DFT results

According to DFT (r2SCAN), MgY2O4 in Cmcm has a crystallographic density D_x of 4.790 g/cm3, a mean NN distance of 2.197 Å, a unit-cell parameter a of 3.207 Å, a cell length b of 10.73 Å, a c lattice constant of 10.73 Å and a mean interatomic distance between magnesium and its 2 nearest neighbouring atoms of 2.072 Å. At the r²SCAN-L level, Hf2GaC in P63/mmc, hexagonal shows an atomic volume of 16 Å3/atom. At the DFT (r2SCAN) level, AgH3NBr in P21/m, monoclinic shows a mean interatomic distance between bromine and its 4 nearest neighbouring atoms of 2.602 Å. At the r²SCAN+D3(BJ) level, Ba3MoO6 in C2/m, monoclinic (-1% (010) biaxial strain) (remark: without LO-TO splitting) shows an ω_max(Γ) of 773 cm⁻¹. At the MS2 level, SrPtAl2 in R3m, rhombohedral shows an atomic volume of 23 Å3/atom. At the DFT (PBEsol) level, CaCuAl in I4/mmm, tetragonal shows a polycrystalline transverse sound velocity of 3.144 km/s and an elastic Debye temperature θ_D of 375.7 K. Experiment gives GeO2 (rutile, P42/mnm) a band gap of 4.68 eV. According to hybrid DFT (HSE06), germanium oxide (GeO2) in C2221, orthorhombic has a theoretical band gap E_g of 5.4 eV. At the DFT (LDA) level, SrBi2SnO6 in R3, rhombohedral shows an ε_∞ (isotropic average) of 5.614, a polarization-averaged long-wavelength refractive index of 2.369 and a refractive index difference n_e − n_o of -0.087. According to PET-OMAD-S (machine-learned potential), MgCdZn2S4 in P-42m, tetragonal (-2% (001) biaxial strain) has a total energy per atom referenced to zero strain of 3.762 meV atom⁻¹ and an average in-plane stress (tensile positive) of -1.440 GPa. According to PET-OMat-S (machine-learned potential), La2GaSn2Ge in P-6m2 has a ΔH_f of -0.6 eV/atom. At the HISS level, B4CO4 in I-4, tetragonal shows a theoretical band gap E_g of 8.0 eV. At the HISS level, MgZn2S3 in Imm2, orthorhombic (cell parameters taken from MgZn2Se3) shows a theoretical E_g^dir of 3.511 eV. According to SevenNet-0 (machine-learned potential), BaAg2SiTe3Se in Cm, monoclinic has a B_0 of 32 GPa. At the DFT (r2SCAN) level, Pb4C3Ge in I-42m, tetragonal shows a theoretical band gap E_g of 0.0 eV. According to MACE-MPA-0 (machine-learned potential), Zr4AsP3Te2Se2 in P1, triclinic has a polycrystalline transverse sound velocity of 2.733 km/s and an elastic Debye temperature θ_D of 326.9 K. At the hybrid DFT (HSE06) level, Hf3Zn2In in P4/mmm, tetragonal shows a theoretical band gap E_g of 0.0 eV. At the DFT (PBEsol) level, Y4As3S in Cmmm shows a ΔH_f of -1.8 eV/atom. At the DFT (PBEsol) level, Sr2RuAlO6 in Fm-3m, cubic (+1% (001) biaxial strain) (remark: not the ground state; without LO-TO splitting) shows an ω_max(Γ) of 793 cm⁻¹. According to MACE-MPA-0 (machine-learned potential), Mo4ZnC2P in P-6m2 has a B_0 of 207 GPa. According to DFT (PBEsol), Mg5S3Se2 in I-4m2 (remark: without LO-TO splitting) has an ω_max(Γ) of 381 cm⁻¹. In experiments on HfO2 (monoclinic, P21/c), the refractive index is 1.88 (film, at 630 nm, sputtered 120 min, 410 nm thick, spectrophotometry). According to HSE06+BSE, monoclinic HfO2 in P21/c (+2% biaxial strain in the (010) plane) has a n_BSE(589 nm) of 2.220. According to PET-OMat-S (machine-learned potential), Mn3FeAu2C2 in Pm, monoclinic has an atomic volume of 12 Å3/atom. According to MACE-MPA-0 (machine-learned potential), Ba2ZnCd3O6 in C2, monoclinic has a ΔH_f of -1.7 eV/atom. Measurements on unstrained LaGaO3 (Pnma) find a band gap of 4.4 eV. At the DFT (LDA) level, rhombohedral lanthanum gallium oxide in R-3c, rhombohedral (under uniaxial strain of -3% in the [0001] direction) shows a theoretical band gap E_g of 3.6 eV.